CuPt-ordered GaP0.5As0.5, (11-20)-oriented surface, 6.0 Å film by HSE06@PBE -> calculated band gap 0.99 eV; vs experiment: bulk GaP0.5As0.5 (alloy, F-43m): band gap = 2.0 eV (300 K)
aluminum antimonide, (11-20) slab, about 11 Å thick, with P for the outermost Sb by LAK -> electron affinity 3.81 eV
trigonal ordered W0.5Mo0.5Se0.75Te1.25 [P3m1, no. 156] by HSE06@PBE -> calculated widest gap near the Fermi level 0.931 eV, calculated gap between filled and empty levels 0.931 eV
orthorhombic Ba3ZrTiSnO9 [Amm2, no. 38] by PBE (remark: doubtful) -> hole mass (harmonic mean over directions) 1.353 m_e
Sn3SSeTe [P3m1], neutral Sn vacancy (next to 3 S and 3 Se), 24-atom cell, from the pure elements by PET-OMat-S (machine-learned potential) -> formation energy 0.62 eV
orthorhombic Ta3CN2 [Amm2, no. 38], (010)-oriented surface, 18.3 Å film by PBE -> density of states within about 0.2 eV of the Fermi level 0.343 states/eV per atom
orthorhombic ordered Ba0.5Sr0.5FCl [Imma, no. 74] by LDA -> formation energy -3.67 eV/atom
In3GaO6 [R3] by HSE06@PBE -> calculated band gap 2.59 eV
tetragonal TiCo2Al [P4/mmm, no. 123], (110)-oriented surface, 4.1 Å film by PBEsol -> mean distance to the nearest neighbour 2.385 Å, distance between the film's outermost nuclei 2.368 Å, shortest distance between two atoms 2.365 Å
rhombohedral ordered Cd0.5Hg0.5S0.5Se0.5 [R3m, no. 160], (11-20)-oriented surface, 4.2 Å film by PBEsol -> calculated band gap 1.49 eV
orthorhombic ordered W0.25Mo0.75C [Imm2, no. 44], (100)-oriented surface, 5.8 Å film by r²SCAN -> density of states within about 0.2 eV of the Fermi level 0.512 states/eV per atom
orthorhombic HfPtSi [Pnma, no. 62], (010)-oriented surface, 5.8 Å film by PBEsol -> mean distance to the nearest neighbour 2.506 Å, distance between the film's outermost nuclei 4.203 Å, shortest distance between two atoms 2.324 Å
orthorhombic ordered In0.75Al0.25Sb0.5As0.5 [Pmm2, no. 25] by PBE -> energy of mixing from In3AlSb4 and In3AlAs4 in the Pmm2 structure 25.62 meV/atom
rhombohedral NbSTe [R3m, no. 160], ultrathin sheet, 2 layers by PBE+D3(BJ) -> mean distance to the nearest neighbour 2.575 Å, height between the outermost atoms 9.676 Å, mean spacing of the layers 6.289 Å
rhombohedral ordered Ge1.5Si1.5N4 [R3, no. 146], gallium incorporated on the silicon sublattice, 1 in 6 by LDA (remark: doubtful: it includes the strain energy of another functional's geometry) -> substitution energy 3.02 eV
monoclinic ordered Mg0.5Zn0.5SiO3 [Cm, no. 8] by MACE-MPA-0 (machine-learned potential) -> shear modulus (Hill average) 45.79 GPa, Young's modulus (Hill average) 124.8 GPa, highest zone-centre vibration of the computed cell 889.8 cm⁻¹